DFT results

crystal; symmetry; system; experiment; theory; remark; result
KTl2InBr4; P2/m; -2.4% biaxial strain in the (100) plane, other dimensions held; -; DFT-HSE06; -; calculated band gap 2.22 eV
stannite Cu2HgGeTe4; -; -; -; DFT-r2SCAN; -; ΔEf -0.15 eV per atom
niobium monoselenide (NbSe); P-6m2; -; -; MACE-MPA-0 (machine-learned potential); -; ΔEf -0.68 eV per atom
BaPtZnIn; R3m; +0.75% uniaxial strain along [0001]; -; DFT-PBEsol; -; softest optical mode frequency at q = 0 (negative if unstable) 61.06 cm^-1
Ta3Nb2Au; P4/mmm; -; -; r²SCAN+SOC; -; density of states within about 0.2 eV of the Fermi energy 0.908 states/eV per atom
1T-platinum(IV) selenide; -; -; -; rVV10; -; "density of states within about 0.2 eV of the Fermi energy 0.265 states/eV per atom; mean carrier speed at the Fermi energy 3.934 10⁵ m/s"
D019 Fe3Ga; -; biaxially strained by +0.8% in the (10-10) plane; unstrained Fe3Ga (Fm-3m): ordered moment 1.5 μB (for Fe, 298 K, site A); DFT-HSE06; -; "density of states within about 0.2 eV of the Fermi energy 0.396 states/eV per atom; degree of spin polarisation around EF -29.81 %; largest atomic spin magnetic moment 3.095 μ_B"
MoFe8; I4/mmm; -; -; DFT-PBEsol; "doubtful; without LO-TO splitting"; highest phonon wavenumber at q = 0 (without LO–TO splitting) 319 cm^-1
distrontium divanadate (Sr2V2O7); C2/m; -; Sr2V2O7 (P41): volume 14.50 Å³/atom (diffraction); r²SCAN+D3(BJ); -; volume 16.2 Å³ per atom
HgZnSTe; R3m; -; -; DFT-PBEsol; -; ΔEf -0.31 eV per atom
InAl3P2Sb2; R3m; -; -; DFT-HSE06; -; volume 26.0 Å³ per atom
Ba2IrZnO6; Fm-3m; at a pressure of 12 GPa; -; LDA (VWN); not the ground state; "density of states within about 0.2 eV of the Fermi energy 0.691 states/eV per atom; degree of spin polarisation around EF 20.27 %; largest atomic spin magnetic moment 0.658 μ_B"